Crystal & Space group & System & Theory & Remark & Result & measured \\
\hline
pyrite-type PbO₂ & - & under biaxial strain of +1% in the (001) plane, other dimensions fixed & mBJ & - & calculated band gap 0.00 eV & unstrained PbO2 (β, P42/mnm): optical gap = 1.7 eV \\
HfMn2Zn3 & P4/mmm & on the lattice of HfTi2Zn3 & r2SCAN meta-GGA & - & mean distance to the nearest neighbour 2.714 Å; mean distance from the Mn site to its 14 nearest neighbours 2.889 Å & - \\
Cr5Ir & P4/mmm & -1% biaxial strain in the (100) plane & GAM & doubtful: the run may have ended in a false, metastable or unconverged electronic or spin state & net magnetic moment 0.42 μB per atom & - \\
Hg1 Mg1 Te4 Zn2 & I4̄, no. 82 & - & HSE06 hybrid DFT & - & calculated smallest direct gap 1.699 eV & - \\
PtRh4 & I4/m & - & BLYP & - & density of states within about 0.2 eV of the Fermi level 1.718 states/eV per atom & - \\
In1 N7 Sc4 Y2 & R3̄m, no. 166 & under 4.5 GPa & r2SCAN meta-GGA & - & volume 12.3 Å³ per atom & - \\
Ag1 Bi1 In1 & R3m, no. 160 & keeping the AgInSb lattice & r2SCAN meta-GGA & - & density of states within about 0.2 eV of the Fermi level 0.348 states/eV per atom; mean Fermi velocity 11.12 10⁵ m/s & - \\
Cs2LiYI6 & Fm-3m & - & r2SCAN meta-GGA & - & volume 43.2 Å³ per atom & - \\
wurtz-stannite Cu₂ZnGeSe₄ & - & biaxially strained by +0.8% in the (100) plane & r2SCANh & - & calculated smallest direct gap 0.798 eV & unstrained Cu2ZnGeSe4 (I-4): band gap = 1.38 eV (powder, diffuse reflectance) \\
La3Cu4Al4 & I-43m & - & SevenNet-l3i5 (machine-learned potential) & - & bulk modulus 71 GPa & - \\
Ba1 H3 In3 Ra2 Si3 & R3, no. 146 & - & LAK & - & calculated band gap 1.05 eV & - \\
Al2 O7 Sn2 & C2/c, no. 15 & keeping the Al₂Ge₂O₇ lattice & sX-LDA & - & calculated smallest direct gap 3.682 eV & - \\
Cu2GaAlSe4 & Aem2 & - & DFT-LDA & doubtful: it includes the strain energy of another functional's geometry & energy relative to the I-42m order 25.49 meV/atom & - \\
Al6 Co1 La1 & P4/mmm, no. 123 & - & r2SCAN meta-GGA & - & density of states within about 0.2 eV of the Fermi level 0.395 states/eV per atom & - \\
Al1 Au1 Ge1 Se4 & I4̄, no. 82 & - & GGA-PBEsol & - & hole mass (harmonic mean over directions) 0.220 m_e; shear modulus (Hill average) 20.81 GPa; Young's modulus (Hill average) 53.19 GPa; elastic constant C11 56.32 GPa; elastic constant C12 29.13 GPa & - \\
VMoP2 & P3m1 & - & MS2 & doubtful: it includes the strain energy of another functional's geometry & energy relative to the P63/mmc order 44.78 meV/atom & - \\